Calculated properties

GGA-PBEsol run on Hf2CB in R-3m finished: formation energy = -0.73 eV per atom
GGA-PBE run on RhCuAl2 in P4/mmm finished: formation energy = -0.64 eV per atom
MACE-MPA-0 (machine-learned potential) run on smithsonite (zinc carbonate) finished: formation energy = -1.58 eV per atom [measured: formation enthalpy = -194.2 kcal/mol (298 K)]
WC run on TiTaCu2 in Fm-3m (remark: doubtful: it includes the strain energy of another functional's geometry) finished: formation energy = 0.08 eV per atom
r²SCAN run on A15 V3Ir in Pm-3n finished: formation energy = -0.57 eV per atom
GGA-PBE run on LaGa2 in P6/mmm finished: formation energy = -0.71 eV per atom [measured: formation enthalpy = -208 kJ/mol (give or take 0.025, by direct synthesis calorimetry)]
SevenNet-l3i5 (machine-learned potential) run on InAlNSb in R3m finished: formation energy = 0.01 eV per atom
GGA-PBEsol run on ZnSe (zinc selenide) in P6_3/mmc finished: formation energy = -0.39 eV per atom [measured: ZnSe (F-43m): formation enthalpy = -163 kJ/mol]
PET-OMAD-S (machine-learned potential) run on FeB-type titanium monosilicide in Pnma finished: formation energy = -0.86 eV per atom [measured: formation enthalpy = -159 kJ/mol]
r2SCAN+rVV10 run on LiHgAs in F-43m finished: formation energy = -0.37 eV per atom
SCAN run on Ag2PtCl6 (silver hexachloroplatinate) in Fm-3m (remark: doubtful: it includes the strain energy of another functional's geometry) finished: formation energy = -0.50 eV per atom
LDA run on A15 V3Pt in Pm-3n finished: formation energy = -0.46 eV per atom
MS2 run on YScTa2O8 in P2 (remark: doubtful: it includes the strain energy of another functional's geometry) finished: formation energy = -3.26 eV per atom
GGA-PBE run on SnW3O8 in Immm finished: formation energy = -1.68 eV per atom
GGA-PBE run on HfTaNbC3 in I4mm finished: formation energy = -0.76 eV per atom
GGA-PBEsol run on CdSe (cadmium selenide) in Fm-3m finished: formation energy = -0.46 eV per atom [measured: CdSe (α (hexagonal), P63mc): formation enthalpy = -136 kJ/mol (298 K)]
GGA-PBEsol run on LiAsO3 in R-3c finished: formation energy = -1.39 eV per atom
r²SCAN run on TaNbAl6 in Cmmm finished: formation energy = -0.43 eV per atom
GGA-PBE run on TaTi3C4 in Pm-3m finished: formation energy = -0.88 eV per atom
WC run on LiPGeO4 in I-4 finished: formation energy = -1.95 eV per atom
GGA-PBE run on CdHgSSe in P3m1 finished: formation energy = -0.39 eV per atom
LDA run on ScAg2Al in Fm-3m finished: formation energy = -0.41 eV per atom
r²SCAN run on ZrTiC in R3m finished: formation energy = -0.74 eV per atom
GGA-PBEsol run on CuAlTe2 (copper aluminum ditelluride) in R-3m finished: formation energy = -0.06 eV per atom